orthorhombic silver selenide, +1.5% biaxial strain in the (001) plane by r²SCAN -> atomic volume 20.2 A^3/atom [experiment: unstrained Ag2Se (P212121): volume = 19.86 Å³/atom (290 K, diffraction)]
VSe2 (space group P-3m1) by PBE+D3(BJ) -> a-axis length 3.295 Å, lattice parameter c 5.986 Å, density ρ 6.163 g/cm³, average nearest-neighbour interatomic distance 2.469 Å [experiment: a = 3.359, c = 6.108 Å (octahedral coordination)]
monoclinic La2Cl3Br3 (space group Pm), +5.4% shear strain between [010] and [001] by WC -> harmonic mean of the directional hole effective masses 0.827 m0
tetragonal CaGe4S5 (space group I4/mmm) by GGA-PBEsol -> E_f -0.64 eV atom⁻¹
rock-salt titanium nitride (space group Fm-3m), +2.25% biaxial strain in the (001) plane by MEAM (force field) -> energy relative to the unstrained structure 19.30 meV/atom, mean biaxial stress (tension positive) 13.56 GPa
monoclinic Ge2STe (space group Cm), -3% biaxial strain in the (100) plane by GGA-PBEsol -> a-axis length 7.338 Å, lattice parameter b 3.862 Å, lattice parameter c 6.596 Å, density ρ 5.703 g/cm³, average nearest-neighbour interatomic distance 2.558 Å, shortest Ge–neighbor distance in the first coordination shell 2.474 Å
monoclinic indium aluminum nitride InAl5N6 (space group Cm) by HSE06@PBE -> calculated min. direct gap 3.916 eV
cubic rubidium vanadium niobium oxide Rb2VNbO6 (space group Fm-3m) by GGA-PBEsol -> calculated electronic band gap 0.58 eV
tetragonal Hg3STe2 (space group I-4m2) by GGA-PBE (remark: doubtful) -> E_f -0.12 eV atom⁻¹
hexagonal NaSr2AsI2 (space group P-6m2) by GGA-PBEsol -> density ρ 4.200 g/cm³, average nearest-neighbour interatomic distance 3.170 Å, a-axis length 4.432 Å, lattice parameter c 12.25 Å, Na-site bond length averaged over the 6 nearest neighbours 3.266 Å
monoclinic copper cadmium zinc oxide Cu2CdZnO4 (space group Pm) by SevenNet-l3i5 (machine-learned potential) -> modulus of rigidity (Hill average) 15.16 GPa, aggregate Young's modulus Y (VRH) 43.36 GPa, ν (Hill average) 0.430, vL (polycrystal) 4.615 km/s, polycrystalline shear wave velocity 1.612 km/s, ΘD (elastic) 231.2 K
monoclinic Ca2Br3Cl (space group Pm), +2.4% uniaxial strain along [001] by revTPSS -> effective mass of electrons 0.76 m0
ZrSe2 (space group Fm-3m) by GGA-PBE -> ⟨vF⟩ 3.248 10⁵ m/s
orthorhombic NiZnN2Cl2 (space group Amm2), at 2 GPa by rev-vdW-DF2 -> longest Cl bond length in the first coordination shell 2.300 Å, relative volume change -4.077 %
orthorhombic zirconium titanium iron hydride ZrTiFe2H2 (space group Amm2) by GGA-PBEsol -> total magnetic moment per atom 0.00 Bohr magnetons per atom
monoclinic Ga4P2SbAs (space group Cm), +2.4% biaxial strain in the (001) plane by TASK -> calculated electronic band gap 1.02 eV